DFT results

Formula  Space group  Case  measured  Functional  Theoretical bandgap [eV]
SnSi5C2  Cm  -  -  RPBE  0.00
cubic sodium antimony hexafluoride  Fm-3m, cubic  -  -  DFT-PBEsol  4.99
orthorhombic ordered CdS0.5Se0.5  Pmn21, orthorhombic  -  -  HSE06@PBE  1.45
Mo2Se3Te  Pmm2  -1.5% biaxial strain in the (010) plane  Mo2Se3Te (alloy, P63/mmc): optical gap = 1.42 eV (1 layer, photoluminescence peak)  HSE06@PBE  1.05
rhombohedral ordered Hg0.5Zn0.5Se0.5Te0.5  R3m, rhombohedral  -3% axial strain along [0001] at fixed cross-section  -  PBE0  1.12
TiTaRu2  P4/mmm  on the lattice of TiWRu2  -  LAK  0.00
layered LiRhO2  -  -  -  DFT-PBEsol  1.37
rhombohedral ordered In0.75Ga0.25Sb0.25P0.75  R3m, rhombohedral  -  -  GW (G₀W₀@PBE)  0.56
wurtzite indium monophosphide  P63mc, hexagonal  -  InP (P63mc): band gap = 1.42 eV (nanostructure, 300 K, photoluminescence)  DFT-HSE06  1.28
tetragonal Ti2Au intermetallic  I4/mmm, tetragonal  at a pressure of 1.5 GPa  -  SCAN  0.00
orthorhombic Pb2ZrSnO6 (lead zirconium tin oxide)  Pmm2, orthorhombic  +1.2% biaxial strain parallel to (010)  -  DFT-PBEsol  2.25
tetragonal Ti2CoCu intermetallic  P4/mmm, tetragonal  -1% uniaxial deformation along [100]  -  revPBE  0.00
SnIn2Te4 (tin indium telluride)  -  freestanding sheet, with the lattice vectors of SnSc2Te4  -  DFT-HSE06  0.00
zinc-blende AlAs  F-43m  at 2 GPa  AlAs (F-43m) at ambient pressure: band gap = 2.2 eV (0 K)  GW (G₀W₀@LDA)  1.90
diamond (carbon)  -  +1% biaxial strain parallel to (001)  unstrained C (diamond, Fd-3m): band gap = 5.47 eV  GW (G₀W₀@PBE)  5.21
monoclinic TiNiGeSi  Pm, monoclinic  +0.8% biaxial strain parallel to (001)  -  DFT-PBEsol  0.00